Calculated properties

| Crystal | Symmetry | Case | lab value | Method | Remark | Calculated electronic band gap [eV] |
|---|---|---|---|---|---|---|
| tetragonal potassium hexabromostannate | - | - | - | PBE0@PBE | - | 3.33 |
| NiAs-type MnSb | P63/mmc | spins ferromagnetic | - | AM05 | - | 0.00 |
| HgZnBr4 | - | two-dimensional structure, keeping the HgZnCl4 lattice | - | hybrid DFT (HSE06) | - | 3.00 |
| InAlO3 | I4/mcm | - | - | HSE06@PBE | - | 1.95 |
| Cs2Pb2Br3I3 | Pmmm | at 0.5 GPa | Cs2Pb2Br3I3 (alloy, Pnma): band gap 2.17 eV (film, 295 K, optical absorption) | DFT-PBE | - | 1.09 |
| Ba2LaIrO6 | Fm-3m | - | - | WC | - | 0.00 |
| zinc-blende ZnSe | F-43m | (111) plane strained biaxially by +1% | unstrained ZnSe (F-43m): band gap 2.8 eV (0 K) | GW (G0W0@LDA) | - | 1.70 |
| SnMgO2 | P4mm | pressure: 3 GPa | - | hybrid DFT (HSE06) | - | 1.72 |
| GaInAsSb | Pmm2 | - | - | DFT (LDA) | - | 0.00 |
| lithium bismuthate | R-3 | keeping the LiNbO3 lattice | unstrained LiBiO3 (Pccn): optical gap 1.8 eV (diffuse reflectance) | DFT-PBEsol | - | 1.59 |
| Ir2Cu | P4/mmm | - | - | DFT (LDA) | - | 0.00 |
| GaAlAs2 | P3m1 | - | - | DFT-PBE | - | 0.67 |
| In4P3As | R-3m | (10-10) plane strained biaxially by -0.8% | - | DFT-PBE | - | 0.00 |
| copper monoselenide | P4/nmm | - | - | r²SCAN+D3(BJ) | - | 0.00 |
| cubic indium(III) phosphide | F-43m | - | band gap 1.35 eV (cubic (-43m)) | LDA+SOC | - | 0.40 |
| Sc6InN7 | Immm | -4.5% uniaxial strain along [010] | - | DFT-PBE | doubtful: the gap is so narrow that the bands may be crossed or inverted | 0.14 |
| BiSb3Se4Te2 | Pm | (001) plane strained biaxially by +0.8% | - | PBE+D3(BJ) | - | 0.22 |
| SnGeSi4N8 | Pm | (001) plane strained biaxially by -3% | - | PBE0@PBE | - | 4.77 |
| Zn2PbGeO6 | R3 | keeping the Zn2SnGeO6 lattice | - | hybrid DFT (HSE06) | - | 2.18 |
| B4 magnesia | - | - | MgO (rock salt, Fm-3m): band gap 7.7 eV | HSE06@PBE | - | 4.99 |
| tungsten disulphide | P63/mmc | +0.75% strain applied along the [1-100] axis | unstrained WS2 (layer-type, P63/mmc): band gap 1.35 eV | GFN1-xTB (tight binding) | - | 1.80 |
| silver tantalate | R-3c | +4.5% strain applied along the [1-100] axis | - | DFT-PBEsol | - | 1.66 |
| GeSiO4 | C2 | (001) plane strained biaxially by +0.75% | - | HSE06@PBE | - | 5.81 |
| Sr3Zr2HfO9 | P4/mmm | - | - | DFT (r2SCAN) | - | 3.95 |